Simulation summary

With PBEsol, we obtain for Bi-site Se (SeBi) in half-Heusler BiNiY in F-43m (1 in 8) a lattice constant a of 6.357 Å, a mean distance from the doped site to its 4 nearest neighbours of 2.741 Å and a change in volume per atom of -1.468 %.

Calculations on Ac-site La (LaAc) in actinium nitride in P63mc (1 in 18) with r²SCAN yield a lattice constant a of 4.279 Å, a lattice constant c of 6.250 Å, a mean distance from the doped site to its 4 nearest neighbours of 2.462 Å and a change in volume per atom of -0.696 %.

With PBEsol, we obtain for O substituting for N (next to 3 Sc and 3 Y) in Y2Sc3N5 in C2/m (1 in 15) a lattice constant a of 10.84 Å, a lattice constant b of 3.277 Å, a lattice constant c of 8.032 Å, a mean distance from the doped site to its 6 nearest neighbours of 2.358 Å and a change in volume per atom of -0.519 %.

Calculations on C-site B (BC) (site 2 of 2) in ditungsten carbide in P-31m (1 in 9) with PBE yield a lattice constant a of 5.260 Å, a lattice constant c of 4.776 Å, a mean distance from the doped site to its 6 nearest neighbours of 2.155 Å and a change in volume per atom of 0.419 %.

With r²SCAN, we obtain for C3Hf5N2 in R-3m a lattice constant a of 3.254 Å and a lattice constant c of 39.80 Å.

Calculations on B3CoMo3 in Cmcm with PBEsol yield a lattice constant a of 3.142 Å, a lattice constant b of 8.385 Å and a lattice constant c of 10.69 Å.

With r²SCAN, we obtain for Ta-site Nb (NbTa) in AlB2-type tantalum diboride in P6/mmm (12.5% Nb) a lattice constant a of 3.091 Å, a lattice constant c of 3.318 Å, a mean distance from the doped site to its 12 nearest neighbours of 2.440 Å and a change in volume per atom of 0.117 %.

Calculations on HfSnTe4 in Imma with r²SCAN yield a lattice constant a of 7.965 Å, a lattice constant b of 8.336 Å and a lattice constant c of 12.08 Å.

Calculations on CuInTe2 in I-42d with PBEsol yield a lattice constant a of 6.179 Å, a lattice constant c of 12.39 Å, a density of 6.089 g/cm³, a mean distance to the nearest neighbour of 2.618 Å and a mean distance from Cu to its 4 nearest neighbours of 2.552 Å. In the lab, it shows a = 6.196, c = 12.416 Å (powder XRD) and a density of 6.1 g/cm³ (chalcopyrite).

Calculations on P-site S (SP) in schreibersite (triiron phosphide) (25% S) with PBE yield a lattice constant a of 9.057 Å, a lattice constant c of 4.365 Å, a mean distance from the doped site to its 9 nearest neighbours of 2.314 Å and a change in volume per atom of 0.112 %.

Calculations on Ge-site Sb (SbGe) (site 3 of 3) in Ge6Si5Sn in P31m (1 in 18) with PBE yield a lattice constant a of 7.008 Å, a lattice constant c of 6.603 Å, a mean distance from the doped site to its 4 nearest neighbours of 2.688 Å and a change in volume per atom of 1.624 %.

With PBE, we obtain for a 2D sheet of PbSe2SnTe a lattice constant a of 4.112 Å and a height between the outermost atoms of 7.714 Å.

With PBE, we obtain for F-site O (OF) in chromium(III) fluoride in R-3c (1 in 24) a lattice constant a of 5.033 Å, a lattice constant c of 13.31 Å, a mean distance from the doped site to its 2 nearest neighbours of 1.785 Å and a change in volume per atom of -0.964 %.

Calculations on AsIn2N in P3m1 with PBE yield a lattice constant a of 3.930 Å, a lattice constant c of 6.660 Å, a density of 5.938 g/cm³, a mean distance to the nearest neighbour of 2.322 Å and a mean distance from In to its nearest neighbour of 2.262 Å.

With PBE, we obtain for ordered Hf0.5Zr0.5SiO4 in I-4m2 a lattice constant a of 6.660 Å, a lattice constant c of 6.018 Å, a density of 5.646 g/cm³, a mean distance to the nearest neighbour of 1.723 Å and a mean distance from Si to its 4 nearest neighbours of 1.639 Å.

Calculations on Sn-site Sb (SbSn) in ordered Sn0.2Si0.8C in I-4m2 (1 in 5) with PBE yield a lattice constant a of 3.187 Å, a lattice constant c of 22.69 Å, a mean distance from the doped site to its 4 nearest neighbours of 2.114 Å and a change in volume per atom of -0.098 %.